DD-RSH-CAM gives ordered AlAs0.25Sb0.75 (space group No. 38) (at 2 GPa) a calculated VBM–CBM gap of 1.10 eV.
r2SCAN predicts that Au6As2O6SeS (space group R3) (remark: without LO-TO splitting) has a maximum zone-center phonon frequency (no LO-TO splitting) of 1079 cm^-1.
TASK predicts that In5P3As2 (space group I-4m2) has a hole eff. mass (directional harmonic avg.) of 0.166 m0.
In experiments on unstrained CuGaTe2 (I-42d), the band gap is 1.2 eV. r²SCAN+SOC gives chalcopyrite copper gallium telluride (+1.5% uniaxial strain along [110]) a calculated VBM–CBM gap of 0.50 eV.
HSE06+D3 predicts that Bi4Sb2S3 (space group No. 164) has an a-axis lattice constant of 4.207 Å, a c-axis length of 16.73 Å, a mass density of 7.612 g/cc, an average nearest-neighbor distance of 2.882 Å, a shortest S–neighbor distance in the first coordination shell of 2.738 Å and a longest S–neighbour distance in the first coordination sphere of 3.003 Å.
MACE-MPA-0 (machine-learned potential) gives ZnMg2HgSeTe3 (space group No. 38) a G_VRH of 14.70 GPa, an E_Hill of 39.00 GPa, a maximum zone-centre vibrational frequency of the computational cell of 252.9 cm^-1, a ΔE_mix vs. Amm2 HgZn3SeTe3 and Amm2 HgMg3SeTe3 of 26.40 meV atom⁻¹, a ν_VRH of 0.326 and an aggregate compressional wave velocity V_P of 3.375 km s⁻¹.
Experiment gives BiYO3 (defective fluorite-type cubic, Fm-3m) a smallest direct gap of 3.6 eV (film, spectroscopic ellipsometry and optical transmission). HSE06 predicts that BiYO3 (space group No. 148) (at 2 GPa) has a calculated VBM–CBM gap of 3.78 eV.
PBEsol gives WRuSi2 (space group P-6m2) a ρ_0λ averaged over transport directions of 13.50 10⁻¹⁶ Ω m², a ρλ perpendicular to the c-axis of 11.17 10⁻¹⁶ Ω m², a (ρλ)_c of 23.16 10⁻¹⁶ Ω m² and a ν_VRH of 0.351.
When TiIr (phase not stated) is measured, the band gap is 0 eV (a metal, no gap). HISS gives TiIr (space group Pm-3m) a calculated VBM–CBM gap of 0.00 eV.
r2SCAN predicts that Zn5Mg (space group No. 155) has a density of states N(E) averaged over approximately E_F ± 0.2 eV of 0.206 states/eV per atom, a polarization-averaged intraband plasma energy of 7.557 eV, a ħω_p,ab of 6.359 eV, a Drude ħω_p (c-axis component) of 9.509 eV, a ρ_0λ averaged over transport directions of 11.44 10⁻¹⁶ Ω m² and a ρλ perpendicular to the c-axis of 14.75 10⁻¹⁶ Ω m².
r2SCAN gives cesium dichlorobromide (CsBrCl2) (space group No. 166) a total (electronic + ionic) dielectric constant of 7.4.
r2SCAN predicts that InNbO4 (space group Cmcm) has a ΔE_f of -2.42 eV/atom.
PBEsol gives Pb5SSe3Te (space group No. 107) a ΔE_f of -0.48 eV/atom.
PET-OMat-S (machine-learned potential) gives CoRuY4 (space group No. 97) (remark: without LO-TO splitting) a maximum zone-center phonon frequency (no LO-TO splitting) of 165 cm^-1.
r2SCAN predicts that ordered Ge0.5Si0.5C (space group No. 115) (+2.4% biaxial strain in the (001) plane) has a calculated lowest direct band-gap energy E_dir of 2.067 eV.
In the lab, Al0.5Ga0.5Sb (alloy, F-43m) shows a Knoop hardness of 335 kgf/mm², or 3.29 GPa (polycrystal). LDA gives GaAlSb2 (space group Pmn21) a hole eff. mass (directional harmonic avg.) of 0.137 m0, a G_VRH of 32.81 GPa, an E_Hill of 82.40 GPa, a ν_VRH of 0.256 and an empirical Vickers hardness estimate of 4.954 GPa.